Simulation summary

SCAN predicts that YPtSn [F-43m] has a calculated E_gap of 0.00 eV.

DFT-PBE predicts that WC-type niobium nitride [P-6m2] (at a pressure of 9 GPa) has a calculated E_gap of 0.00 eV. In experiments on NbN (δ, cubic, Fm-3m) at ambient pressure, the band gap is 0 eV (a metal, no gap).

DFT (LDA) gives LiMgPtSn [F-43m] a calculated E_gap of 0.00 eV.

DFT (LDA) predicts that PbBi2TiO6 [R3] (+2% biaxial strain in the (0001) plane) has a calculated E_gap of 1.89 eV.

DFT (LDA) predicts that Sr2CdWS6 [I4/m] has a calculated E_gap of 0.00 eV.

BLYP predicts that Ba2LaNbO6 [Fm-3m] has a calculated E_gap of 2.90 eV.

WC gives SnHgSeTe [Pmm2] (-3% axial strain in the [001] direction) a calculated E_gap of 0.00 eV.

HSE06@PBE gives Sr2OI2 [Ibam] (+1% isotropic strain within the (100) plane) (remark: doubtful: the step to a band edge, which was taken from another method's bands, may not hold here) a calculated E_gap of 4.31 eV.

hybrid DFT (HSE06) gives SrPbTi2O6 [Imm2] (-1.5% uniaxial strain along [001]) (remark: doubtful: the step to a band edge, which was taken from another method's bands, may not hold here) a calculated E_gap of 3.55 eV. Experimentally, Pb0.5Sr0.5TiO3 (alloy) has an optical gap of 3.55 eV (film).

hybrid DFT (HSE06) predicts that titanium orthosilicate [Cmmm] has a calculated E_gap of 2.46 eV.

DFT-PBEsol gives cubic BaCl2 [Fm-3m] (remark: doubtful) a calculated E_gap of 5.55 eV.

DFT-PBE gives BaPTe3 [P21/c] a calculated E_gap of 0.98 eV.

DFT-PBEsol gives iron monoantimonide [Cmcm] (-2.4% isotropic strain within the (001) plane) a calculated E_gap of 0.00 eV.

HSE06@PBE predicts that palladium thiophosphate [P-3m1] (+3% [1-100] uniaxial strain, lateral dimensions fixed) has a calculated E_gap of 2.55 eV. Experiment gives unstrained Pd3P2S8 (P-3m1) a band gap of 2.12 eV.

PBE0@PBE gives W4S3Se5 [Cm] a calculated E_gap of 1.91 eV.

HSE06@PBE gives WSSe [P-3m1] (-1.5% biaxial strain in the (0001) plane) a calculated E_gap of 1.18 eV. As measured, WSSe (P3m1) has an optical gap of 1.84 eV (film, 1 layer, photoluminescence band centre).